Computed values

Compound & Space group & System & Theory & Result & lab value \\
\hline
MgSn3Zn2O6 & P3m1 & - & vdW-DF-cx & computed band gap 0.36 eV & - \\
GeSb₂Se₄ & I4̄m2 & - & PET-OMat-S (machine-learned potential) & volume 26.8 Å³/atom & - \\
Y10Ge3Si3 & P-62m & -2.25% uniaxial strain along [0001], other dimensions held & PET-OMAD-S (machine-learned potential) & E(ε) − E(0) 4.202 meV/atom; stress along the uniaxial loading direction (positive for tension) -2.516 GPa & - \\
MoSSe & P-6m2 & +2.25% shear strain between [11-20] and [1-100] & HSE06@PBE & computed band gap 1.21 eV & MoSSe (P3m1): optical gap 1.78 eV (film, 1 layer, 0 K, photoluminescence of the neutral exciton) \\
NbC & P63/mmc & - & PBEsol & E_form -0.57 eV/atom & NbC (cubic, Fm-3m): formation enthalpy -138.1 kJ/mol (298 K) \\
Ir2Ni2SiGe3 & Pm & at 16 GPa & WC & computed band gap 0.00 eV & - \\
NbSe₂Br₂ & C2/m & under biaxial strain of +3.6% in the (001) plane & r²SCAN+D3(BJ)-ATM & electron effective mass m* 0.60 m0 & - \\
La₅YO₉ & P3m1 & under biaxial strain of +1.2% in the (0001) plane & PBE & a-axis lattice constant 3.945 angstrom; c-axis length 18.13 angstrom; density ρ 6.301 g/cm^3; ⟨dNN⟩ 2.415 angstrom; shortest La–X distance (X in the first shell) 2.361 angstrom; longest La–neighbour distance in the first coordination sphere 2.708 angstrom & - \\